First-principles data

orthorhombic ordered Sc0.4In0.4Al0.2N (Imm2, #44) ([100]–[010] shear strain: +4.5%) was studied in DFT (PBE), where its me* equals 0.18 m₀.

orthorhombic NbHf2ScO8 (Cmm2, #35) was studied in DFT-LDA, where its average volume per atom equals 11.8 A^3/atom.

Within r2SCAN meta-GGA, orthorhombic NbIr2TiO8 (Cmmm, #65) is found to have an a-axis length of 6.505 Å, a length of lattice vector b of 6.522 Å, a c-axis lattice parameter of 6.232 Å, a crystallographic density Dx of 8.204 g/cm^3, a mean nearest-neighbour (NN) spacing of 1.989 Å and a smallest first-neighbour distance of titanium of 1.966 Å.

Within DFT (PBEsol), tetragonal Al2FeLuO6 (P4/mmm, #123) (at a pressure of 2.5 GPa) is found to have a net spin moment of 0.50 μB per atom.

Within DFT (PBEsol), hexagonal ordered Ge1.5Si1.5P4 (P-6, #174) is found to have an a-axis length of 9.783 Å, a c-axis lattice parameter of 3.735 Å, a crystallographic density Dx of 2.950 g/cm^3 and a mean nearest-neighbour (NN) spacing of 2.276 Å.

trigonal ordered W0.25Mo0.75Se0.25Te1.75 (P3m1, #156) (+0.75% (0001) biaxial strain) was studied in rVV10, where its harmonic average of the effective mass of holes over crystal directions equals 1.128 m₀, its energy relative to the unstrained structure equals 1.290 meV per atom and its average of the two in-plane principal stresses (tension taken as positive) equals 1.051 GPa.

monoclinic Nb2Zr4N3 (C2/m, #12) (lattice fixed to that of Ta4Nb2N3) was studied in DFT (PBE), where its DOS near EF (about ±0.2 eV) equals 0.657 states/eV per atom.

Within r2SCAN meta-GGA, rock-salt TiC (Fm-3m) is found to have a DOS near EF (about ±0.2 eV) of 0.125 states/eV per atom, a shear modulus (VRH average) of 194.1 GPa, a polycrystalline Young's modulus (Hill) of 466.9 GPa, an elastic tensor component C12 of 127.5 GPa, an elastic tensor component C44 of 189.2 GPa and a transverse elastic wave velocity in the polycrystal of 6.301 km/s. In the lab, it shows a shear modulus of 186 GPa (face centered cubic), a Young's modulus of 460 GPa (cubic, ceramic, approximate), a C12 of 113 GPa, a C44 of 175 GPa (cubic, single crystal, 298 K) and a transverse speed of sound of 6.1 km/s (ceramic, 96% dense, pulse-echo ultrasonic).

Within PET-OMat-S (machine-learned potential), CoRu3Ni2Si3 (I-4m2) is found to have an E_form of 0.04 eV atom⁻¹.

tetragonal Ir2VTa (P4/mmm, #123) was studied in PET-OMat-S (machine-learned potential), where its average volume per atom equals 15.0 A^3/atom.

hexagonal WHfN2 (P-6m2, #187) was studied in DFT-LDA, where its minimum optical phonon frequency ω_min at the Γ point (imaginary modes negative) equals 138.1 cm-1.

Mo2SeTe3 (P3m1) was studied in HSE06@PBE, where its computed band gap equals 0.99 eV.